{"compound": "trigonal InGaSe2", "space_group": "No. 156", "method": "PBE0@PBE", "calculated Eg [eV]": 1.81}
{"compound": "orthorhombic In4P2AsSb", "space_group": "No. 25", "system": "neutral arsenic-on-phosphorus antisite (AsP), 32-site supercell, all Δμ = 0 relative to the elemental phases", "method": "DFT (PBEsol)", "energy of formation [eV]": -0.03}
{"compound": "MoSeTe", "space_group": "P-3m1", "system": "neutral Te-on-Se antisite, under +1.2% of biaxial strain in the (0001) plane (on the ordered crystal's own axes), 24-atom cell, from the pure elements", "method": "vdW-DF-C09", "remark": "doubtful: it includes the strain energy of another functional's geometry", "energy of formation [eV]": 0.56}
{"compound": "monoclinic HfPtSSe3", "space_group": "No. 6", "system": "nanosheet, 2-layer stack", "method": "PBE+D3(BJ)", "remark": "doubtful", "CBM depth below vacuum [eV]": 4.73}
{"compound": "orthorhombic MgZnSiO4", "space_group": "No. 74", "system": "neutral oxygen-site vacancy (VO) (next to 1 Mg, 1 Si and 2 Zn), 28-site supercell, all Δμ = 0 relative to the elemental phases", "method": "r2SCAN meta-GGA", "energy of formation [eV]": 5.63}
{"compound": "Ga3PAs2", "space_group": "Imm2", "method": "DFT (PBEsol)", "a-axis length [Å]": 3.950, "cell length b [Å]": 11.85, "c-axis lattice parameter [Å]": 5.582, "density ρ [g/cc]": 4.960, "average nearest-neighbour interatomic distance [Å]": 2.388, "minimum atomic pair distance r_min [Å]": 2.356}
{"compound": "corundum-type In2O3", "system": "germanium-for-indium substitution (GeIn), 1/16 substitution", "method": "DFT (PBEsol)", "substitutional energy [eV]": 0.51}
{"compound": "trigonal Si3GeO8", "space_group": "No. 143", "method": "MACE-MPA-0 (machine-learned potential)", "max. Γ phonon freq. (computed cell) [1/cm]": 1194}
{"compound": "NiAs-type CrSe(10-10) slab", "system": "t_film = 9.8 Å", "method": "DFT (PBE)", "remark": "not the ground state", "magnetization M [Bohr magnetons per atom]": 1.99}
{"compound": "trigonal InGa3Se4", "space_group": "No. 156", "system": "neutral indium self-interstitial (In_i), periodic cell with 32 atoms", "method": "PBE+D3(BJ)", "max. displacement of host atoms [Å]": 0.440}
{"compound": "Li4Zn4AsP3", "space_group": "P-43m", "method": "r2SCAN meta-GGA", "calculated Eg [eV]": 1.30}
{"compound": "trigonal CuI", "space_group": "No. 156", "method": "PBE+D3(BJ)", "calculated Eg [eV]": 1.58, "experiment": "CuI (sphalerite, F-43m): band gap = 2.95 eV (298 K, direct)"}
{"compound": "wurtzite ZnTe", "space_group": "P63mc", "system": "under +1% of biaxial strain in the (0001) plane", "method": "DFT (PBE)", "a-axis length [Å]": 4.403, "c-axis lattice parameter [Å]": 7.109, "experiment": "unstrained ZnTe (wurtzite, P63mc): a = 4.31, c = 7.09 Å (298 K)"}
{"compound": "rhombohedral GeSb2Se2Te2", "space_group": "No. 160", "system": "nanosheet, 1 monolayer", "method": "PBE+rVV10L", "remark": "doubtful", "CBM depth below vacuum [eV]": 5.40}
{"compound": "monoclinic Ti7C2N5(100) slab", "space_group": "No. 12", "system": "t_film = 9.4 Å", "method": "DFT (PBEsol)", "E_surf [J m⁻²]": 2.24}
{"compound": "monoclinic Ge3Si3N8", "space_group": "No. 6", "system": "neutral nitrogen-site vacancy (VN) (site 6 of 8), periodic cell with 28 atoms", "method": "DFT (PBE)", "mean outward relaxation of the nearest neighbours around the defect [Å]": 0.138, "max. displacement of host atoms [Å]": 0.850}
{"compound": "tetragonal TiReFeCo", "space_group": "No. 99", "method": "DFT (PBEsol)", "remark": "doubtful: it includes the strain energy of another functional's geometry", "formation energy [eV/atom]": -0.02}
{"compound": "monoclinic Sn2Si3C2Ge3", "space_group": "No. 8", "method": "PET-OMat-S (machine-learned potential)", "volume per atom [Å^3/atom]": 19.1}
{"compound": "HfTiSe4", "space_group": "C2/m", "system": "sheet, 3 layers", "method": "PBE+D3(BJ)", "work function [eV]": 5.31}
{"compound": "orthorhombic Ti2MoSi6", "space_group": "No. 21", "system": "vanadium-for-molybdenum substitution, 1/4 substitution", "method": "r2SCAN+SOC", "remark": "doubtful: it includes the strain energy of another functional's geometry", "substitutional energy [eV]": 0.12}
{"compound": "monoclinic W2Co3Mo3", "space_group": "No. 5", "method": "TPSS", "mean density of states in a window of roughly ±0.4 eV centred on EF [states/eV per atom]": 1.135}
{"compound": "hexagonal Na3N", "space_group": "No. 191", "system": "carbon-for-nitrogen substitution (CN), 1/8 substitution", "method": "DFT (PBEsol)", "substitutional energy [eV]": 3.24}
{"compound": "La5Y3O8H8", "space_group": "P-4m2", "method": "vdW-DF-cx", "remark": "doubtful", "average electron effective mass [m0]": 1.66}
{"compound": "ZnTa2O6", "space_group": "C2", "method": "PET-OMAD-S+D3(BJ) (machine-learned potential)", "volume per atom [Å^3/atom]": 12.1, "experiment": "ZnTa2O6 (Pbcn): volume = 11.32 Å³/atom (diffraction)"}